DFT results

Formula & Space group & System & observed & Theory & Remark & Result \\
\hline
Si3C5 & P-43m & - & - & PET-OMat-S (machine-learned potential) & - & V/N 9.3 Å^3/atom \\
hexagonal RhHfGe & P$\bar{6}$2m, hexagonal & biaxial ε$_{∥}$ = +3%, (10$\bar{1}$0) plane & - & r2SCAN meta-GGA & - & DOS within ~0.2 eV of E$_{F}$ 0.522 states/eV per atom; E(ε) − E(0) 25.60 meV/atom; half-trace of the in-plane stress tensor (compression negative) 8.263 GPa \\
tetragonal LiInO & P4/mmm, tetragonal & biaxial ε$_{∥}$ = -0.8%, (110) plane & - & PET-MAD-S 1.6 (machine-learned potential) & - & V/N 13.0 Å^3/atom \\
BiVS4 & P2/m & -1.5% uniaxial strain along [010] & - & PBE+D3(BJ) & - & a 5.285 Å; cell parameter along the b axis 3.453 Å; unit-cell parameter c 6.600 Å; ρ$_{calc}$ 5.363 g cm⁻³; average nearest-neighbor distance 2.416 Å; minimum distance from Bi to its nearest neighbors 2.718 Å \\
monoclinic NiPt$_{3}$Ge$_{2}$Si$_{2}$ & Pm, monoclinic & - & - & DFT (PBE) & - & V/N 15.4 Å^3/atom \\
CaMgFeH6 & F-43m & - & - & GW (G0W0 from PBE) & - & theoretical minimum vertical band gap 2.647 eV \\
In8Te2Se3S3 & Pm & +1.5% biaxial strain in the (001) plane & - & PBE+D3(BJ) & - & E(ε) − E(0) 2.551 meV/atom; half-trace of the in-plane stress tensor (compression negative) 1.065 GPa \\
ZnMn2O4 & I41/amd & - & density 5.18 g/cm³ (hetaerolite), a = 8.087 Å (tetragonally distorted spinel) & DFT (PBEsol) & - & ρ$_{calc}$ 5.326 g cm⁻³; average nearest-neighbor distance 1.922 Å; a 5.687 Å; unit-cell parameter c 9.225 Å; average distance from the Mn site to its 6 nearest neighbors 2.033 Å \\
Ga6Al2TeSe7 & P3m1 & -0.5% biaxial strain in the (10-10) plane & - & r²SCAN+D3(BJ) & - & theoretical band gap 0.76 eV \\
In3NPSb & P3m1 & - & - & DFT (PBEsol) & - & V/N 24.4 Å^3/atom \\
CdZrCSe & P3m1 & - & - & SevenNet-l3i5 (machine-learned potential) & - & V/N 23.8 Å^3/atom \\
hexagonal YCs$_{2}$AsSe & P$\bar{6}$m2, hexagonal & +2.4% strain along the [11$\bar{2}$0] axis, no transverse cell relaxation & - & PET-OMat-S (machine-learned potential) & doubtful: it relaxed to a cell whose proportions differ from the given one's by over 8%; without LO-TO splitting & highest optical phonon frequency at Γ 206 cm⁻¹ \\
orthorhombic GeSi$_{2}$O$_{6}$ & C222, orthorhombic & - & - & PBE0 & - & theoretical band gap 7.11 eV \\
orthorhombic TaVSi$_{2}$ & Pmmm, orthorhombic & - & - & AM05 & - & DOS within ~0.2 eV of E$_{F}$ 0.580 states/eV per atom; ⟨v$_{F}$⟩ 5.320 10⁵ m/s \\
rhombohedral Tl$_{2}$PrLi & R$\bar{3}$m, rhombohedral & biaxial ε$_{∥}$ = -2.4%, (10$\bar{1}$0) plane & - & MACE-MPA-0 (machine-learned potential) & - & E(ε) − E(0) 4.646 meV/atom; half-trace of the in-plane stress tensor (compression negative) -1.058 GPa \\
rhombohedral GeGa$_{2}$S$_{4}$ & R$\bar{3}$m, rhombohedral & under 8 GPa pressure & - & DFT-LDA & - & V/N 16.4 Å^3/atom \\
monoclinic HfGeSi$_{4}$N$_{8}$ & Pm, monoclinic & - & - & SevenNet-l3i5+D3(BJ) (machine-learned potential) & - & B$_{0}$ 184 GPa \\
TaV2NbSi4 & Pmmm & at 4 GPa & - & DFT (PBEsol) & - & a 3.359 Å; cell parameter along the b axis 4.356 Å; unit-cell parameter c 7.535 Å; ρ$_{calc}$ 7.352 g cm⁻³; average nearest-neighbor distance 2.523 Å; minimum distance from Si to its nearest neighbors 2.520 Å \\
orthorhombic NiNaKF$_{4}$ & Fmm2, orthorhombic & biaxial ε$_{∥}$ = -1.5%, (001) plane & - & r2SCAN meta-GGA & - & a 5.489 Å; cell parameter along the b axis 5.493 Å; unit-cell parameter c 12.52 Å; ρ$_{calc}$ 3.462 g cm⁻³; average nearest-neighbor distance 2.104 Å; minimum distance from K to its nearest neighbors 2.451 Å \\
tetragonal GaNaSe$_{2}$ & I$\bar{4}$2d, tetragonal & - & - & DFT (PBEsol) & - & theoretical band gap 1.74 eV \\
hexagonal ZrN & P6$_{3}$/mmc, hexagonal & initialized in the P$\bar{3}$m1 phase & ZrN (Fm-3m): formation enthalpy -368.4 kJ/mol (298 K) & SCAN & doubtful: it includes the strain energy of another functional's geometry & formation energy from the elements -1.96 eV per atom \\
monoclinic Y$_{2}$La$_{2}$N$_{3}$F$_{3}$ & Pm, monoclinic & uniaxial strain ∥ [001]: +0.8% & - & SevenNet-0 (machine-learned potential) & - & V/N 17.4 Å^3/atom \\
tetragonal ordered Hf$_{0.5}$Zr$_{0.5}$N & P4/mmm, tetragonal & under 9 GPa pressure & - & RPBE & - & DOS within ~0.2 eV of E$_{F}$ 0.314 states/eV per atom; ⟨v$_{F}$⟩ 9.931 10⁵ m/s \\
rhombohedral ordered MoGe$_{0.75}$Sn$_{0.25}$ & R3m, rhombohedral & - & - & PET-MAD-S 1.6 (machine-learned potential) & - & V/N 17.8 Å^3/atom \\
rock-salt InAs & - & - & InAs (F-43m): shear modulus 28 GPa, Young's modulus 76 GPa (polycrystal), Poisson's ratio 0.282 (isotropic average of measured elastic constants) & SevenNet-l3i5 (machine-learned potential) & - & G$_{H}$ 21.51 GPa; Hill-averaged Young's modulus 57.44 GPa; C$_{11}$ 103.1 GPa; C$_{12}$ 35.47 GPa; C$_{44}$ 15.76 GPa; ν$_{H}$ 0.335 \\
monoclinic NiPdSi$_{2}$ & P2$_{1}$, monoclinic & -2.25% strain along the [001] axis, no transverse cell relaxation & - & DFT-LDA & - & DOS within ~0.2 eV of E$_{F}$ 0.307 states/eV per atom \\
orthorhombic GeO$_{2}$ & Pccn, orthorhombic & biaxial ε$_{∥}$ = +4.5%, (001) plane & unstrained GeO2 (P42/mnm): volume 9.20 Å³/atom (diffraction) & DFT (PBEsol) & - & V/N 16.9 Å^3/atom \\
trigonal SnMnNP & P3m1, trigonal & - & - & RPBE & - & theoretical band gap 0.00 eV \\
cubic perovskite TiBaO$_{3}$ & - & biaxial ε$_{∥}$ = -0.8%, (001) plane & unstrained TiBaO3 (Pm-3m): band gap 3.41 eV (thermal gap from high-temperature equilibrium conductivity (above 600 C), conductivity minimum vs PO2) & RPBE & - & theoretical minimum vertical band gap 1.919 eV \\
In2GaSb3 & C2221 & - & - & revPBE+D3(BJ) & doubtful: it includes the strain energy of another functional's geometry & formation energy from the elements -0.01 eV per atom \\
Y$_{2}$CNIBr & - & nanosheet, fixed La$_{2}$CNIBr cell & - & DFT (PBE) & - & DOS within ~0.2 eV of E$_{F}$ 0.222 states/eV per atom \\
rhombohedral SbAlPAs & R3m, rhombohedral & - & - & DFT (PBE) & - & V/N 28.7 Å^3/atom \\